{"compound": "C7H9NO2S", "space_group": "P1", "system": "under 3 GPa pressure", "method": "HSE06+D3", "unit-cell parameter a [angstrom]": 4.772, "unit-cell parameter b [angstrom]": 7.938, "cell length c [angstrom]": 9.421, "D_calc [g/cm3]": 1.710, "nearest-neighbor distance averaged over all atoms [angstrom]": 1.155, "minimum first-shell distance around O [angstrom]": 1.426, "observed": "C7H9NO2S (P1): a = 5.156, b = 8.325, c = 9.858 Å (single crystal, 295 K, single-crystal X-ray diffraction, on the paper's own axes)"}
{"compound": "C1 I1 N1", "space_group": "Pmmn", "system": "under 1.5 GPa pressure", "method": "PBEsol+D3(BJ)", "CBM effective mass [m_e]": 0.79}
{"compound": "yttrium scandium indium nitride (Y2Sc2InN5)", "space_group": "Immm", "method": "DFT-HSE06", "strong-absorption onset (α = 10 μm⁻¹) [eV]": 2.669, "optical reflectivity at a wavelength of 589 nm [%]": 26.36, "refractive index at 589 nm": 3.111, "extinction coefficient κ (λ = 589 nm)": 0.019, "refractive index at 193 nm": 2.672, "extinction coefficient κ (λ = 193 nm)": 1.320}
{"compound": "zirconium titanium selenide (ZrTiSe4)", "space_group": "P2/m", "system": "-1% biaxial strain parallel to (001)", "method": "r2SCAN+D3(BJ)", "distance from zirconium to the furthest atom in its first coordination sphere [angstrom]": 2.669, "lattice strain perpendicular to the (001) planes [%]": 0.297}
{"compound": "strontium cadmium hydride (Sr2CdH6)", "space_group": "P-3m1", "method": "SevenNet-0 (machine-learned potential)", "formation energy from the elements [eV atom⁻¹]": -0.31}
{"compound": "La2AsPO8", "space_group": "I-4", "system": "-1% uniaxial strain along [100]", "method": "DFT-HSE06", "computed band-gap energy [eV]": 6.48}
{"compound": "yttrium scandium gallium nitride (YScGaN3)", "space_group": "Imm2", "method": "r2SCAN+rVV10", "CBM effective mass [m_e]": 0.38}
{"compound": "Ba2 Cd1 O6 Se1", "space_group": "Fm-3m", "method": "BEEF-vdW", "G_Hill [GPa]": 56.92, "Young's modulus (Voigt–Reuss–Hill average) [GPa]": 145.1, "C11 [GPa]": 180.7, "C12 [GPa]": 70.39, "C44 [GPa]": 58.12, "Poisson's ratio (Voigt–Reuss–Hill average)": 0.274}
{"compound": "WSb2", "space_group": "Pnnm", "method": "DFT-r2SCAN", "mean atomic volume [A^3/atom]": 23.0}
{"compound": "C8H8N2O2", "space_group": "C2/c", "method": "GW (G0W0@PBE)", "computed band-gap energy [eV]": 4.10}
{"compound": "BaAsTe2F", "space_group": "C2/m", "method": "r2SCAN+D3(BJ)", "mean atomic volume [A^3/atom]": 29.2}
{"compound": "RhAl7 intermetallic", "space_group": "P-6m2", "system": "under 10 GPa pressure", "method": "TPSS", "computed band-gap energy [eV]": 0.00}
{"compound": "magnesium manganese arsenide (Mg6MnAs2)", "space_group": "P-62m", "system": "P-62m-ordered, unlike-pair fraction 50%", "method": "DFT-PBEsol", "mean atomic volume [A^3/atom]": 19.7}
{"compound": "Nb2Ru3Mo4 intermetallic", "space_group": "P-3m1", "method": "DFT-r2SCAN", "formation energy from the elements [eV atom⁻¹]": 0.08}
{"compound": "fluorite-type SnO2", "space_group": "Fm-3m", "method": "vdW-DF2", "C44 [GPa]": 7.13, "Poisson's ratio (Voigt–Reuss–Hill average)": 0.370, "observed": "SnO2 (P42/mnm): Poisson's ratio 0.29 (298 K)"}
{"compound": "Sb4 Sc5 Te1", "space_group": "I4/m", "method": "PET-OMat-S (machine-learned potential)", "G_Hill [GPa]": 33.40, "Young's modulus (Voigt–Reuss–Hill average) [GPa]": 85.50, "C11 [GPa]": 132.8, "C12 [GPa]": 37.63, "C13 [GPa]": 22.76, "C33 [GPa]": 150.2}
{"compound": "Al7P5As2", "space_group": "R3m", "method": "DFT-HSE06", "computed min. direct gap [eV]": 2.991}
{"compound": "C3 Ge10 Si1", "space_group": "Imm2", "method": "DFT-r2SCAN", "formation energy from the elements [eV atom⁻¹]": 0.61}
{"compound": "CuAg5 intermetallic", "space_group": "Cmmm", "system": "+3% biaxial strain parallel to (001)", "method": "EAM (force field)", "elastic strain energy [meV per atom]": 5.363, "mean in-plane stress σ_∥ (positive = tensile) [GPa]": 1.552}
{"compound": "Fe13Ga3 intermetallic", "space_group": "Amm2", "system": "under 10 GPa pressure", "method": "DFT-r2SCAN", "net magnetization [μB/atom]": 2.05}
{"compound": "Ir2AgCu3Al2 intermetallic", "space_group": "R3m", "system": "-1% biaxial strain parallel to (0001)", "method": "DFT-PBEsol", "mean atomic volume [A^3/atom]": 13.1}
{"compound": "Ti5Nb4Al intermetallic", "space_group": "P4/mmm", "method": "DFT-HSE06", "remark": "doubtful: it relaxed to a cell whose proportions differ from the given one's by over 8%", "computed band-gap energy [eV]": 0.00}
{"compound": "La3TiO4Cl5", "space_group": "Pnma", "system": "-3% biaxial strain in the (100) plane", "method": "DFT-HSE06", "mean atomic volume [A^3/atom]": 18.9}
{"compound": "NaSrHgBi intermetallic", "space_group": "F-43m", "system": "-1.5% biaxial strain parallel to (001)", "method": "DFT-PBEsol", "elastic strain energy [meV per atom]": 2.839, "mean in-plane stress σ_∥ (positive = tensile) [GPa]": -0.974}
{"compound": "antiperovskite Co4N", "system": "uniaxial strain ε = +2% along [001]", "method": "SevenNet-l3i5 (machine-learned potential)", "mean atomic volume [A^3/atom]": 10.4}
{"compound": "Hg3 Se3 Te1 Zn1", "space_group": "Pmm2", "method": "DFT-r2SCAN", "lowest ω_opt(Γ) (< 0 if imaginary) [1/cm]": 15.41}
{"compound": "Na2CdBr4", "space_group": "Cmmm", "system": "-2.25% uniaxial strain along [001], other dimensions held", "method": "DFT-HSE06", "computed band-gap energy [eV]": 4.38}
{"compound": "hcp Cu", "space_group": "P6_3/mmc", "system": "+4.5% biaxial strain parallel to (0001)", "method": "ADP (force field)", "remark": "without LO-TO splitting", "highest Γ-point phonon frequency [1/cm]": 268}
{"compound": "V7Ag intermetallic", "space_group": "Im-3m", "method": "BEEF-vdW", "bulk elastic modulus [GPa]": 173}
{"compound": "In5AlN4As2", "space_group": "P3m1", "method": "DFT-HSE06", "density of states within about 0.4 eV of the Fermi energy [states/eV per atom]": 0.090}
{"compound": "C1 Ge1", "space_group": "P-4m2", "method": "MS2", "remark": "doubtful: it relaxed to a cell whose proportions differ from the given one's by over 8%", "density of states within about 0.2 eV of the Fermi energy [states/eV per atom]": 0.362}
{"compound": "cadmium mercury magnesium telluride (Cd2HgMgTe4)", "space_group": "Cm", "method": "DFT-r2SCAN", "mean atomic volume [A^3/atom]": 34.9}